Ge3S2Se4 (P-3m1)
functional: r2SCAN+D3(BJ)
atomic volume: 21.7 Å³ per atom

RuNiSi4 (R-3m)
functional: PBE
atomic volume: 14.3 Å³ per atom

MgZn5O6 (P3m1), +1% biaxial strain in the (0001) plane
functional: rigid-ion Morse (force field)
atomic volume: 11.8 Å³ per atom

Ti2WGe6 (C222), -1.5% biaxial strain in the (001) plane
functional: PBEsol
atomic volume: 14.8 Å³ per atom

Ga4P2SbAs (Cm), +1.2% biaxial strain in the (001) plane
functional: GFN1-xTB (tight binding)
atomic volume: 24.6 Å³ per atom

Ta2NbN3 (Imm2), Imm2 order with 50% unlike pairs
functional: PBEsol
atomic volume: 10.7 Å³ per atom

Co3O4 (cobalt(II,III) oxide) (Fd-3m), -3% biaxial strain in the (001) plane
functional: PET-OMat-S (machine-learned potential)
atomic volume: 9.4 Å³ per atom
measured: unstrained Co3O4 (Fd-3m): volume = 9.37 Å³/atom (diffraction)

ordered Sc0.25In0.5Al0.25N (C2/m)
functional: PBEsol
atomic volume: 11.2 Å³ per atom

wurtzite aluminum antimonide
functional: PBE+D3
atomic volume: 29.8 Å³ per atom
measured: AlSb (F-43m): volume = 28.86 Å³/atom (diffraction)

ordered Cd0.4Hg0.2Zn0.4S (Cm), +1% uniaxial strain along [010]
functional: PBE
atomic volume: 23.7 Å³ per atom

BiGaO3 (I4/mcm)
functional: PBE
atomic volume: 12.0 Å³ per atom

GaY3N4 (P-43m)
functional: AM05
atomic volume: 16.1 Å³ per atom

Zn2SnO4 (zinc orthostannate) (I-42d)
functional: SevenNet-0+D3(BJ) (machine-learned potential)
atomic volume: 12.3 Å³ per atom

ordered Sn0.5Ge0.5S0.5Se0.5 (R3m)
functional: PBE
atomic volume: 24.4 Å³ per atom

ordered NiGe0.25Si0.75 (R3)
functional: RPBE
atomic volume: 12.3 Å³ per atom

LaB6 (Pm-3m), -3% biaxial strain in the (111) plane
functional: r2SCAN
atomic volume: 9.9 Å³ per atom
measured: unstrained LaB6 (Pm-3m): volume = 10.26 Å³/atom (diffraction)

C15 ZrZn2
functional: PBE
atomic volume: 16.9 Å³ per atom
measured: volume = 16.86 Å³/atom (diffraction)

fcc lanthanum
functional: LDA
atomic volume: 35.0 Å³ per atom
measured: volume = 37.13 Å³/atom (diffraction)

InAl3N3As (P3m1)
functional: PET-MAD-S 1.6 (machine-learned potential)
atomic volume: 14.2 Å³ per atom

Mg5Co9P7 (P-6), +2% uniaxial strain along [0001]
functional: PBE
atomic volume: 12.8 Å³ per atom

MgZn2S2Se (P3m1)
functional: PBE
atomic volume: 22.3 Å³ per atom

ordered Hg0.5Zn0.5Se (P3m1), +2% uniaxial strain along [0001]
functional: Stillinger-Weber (force field)
atomic volume: 25.5 Å³ per atom

ordered Ge0.125Si0.875 (P-43m)
functional: PBE
atomic volume: 20.8 Å³ per atom

ordered Ba0.5Sr0.5TiO3 (Amm2), +2% biaxial strain in the (001) plane
functional: rigid-ion Morse (force field)
remark: doubtful
atomic volume: 12.8 Å³ per atom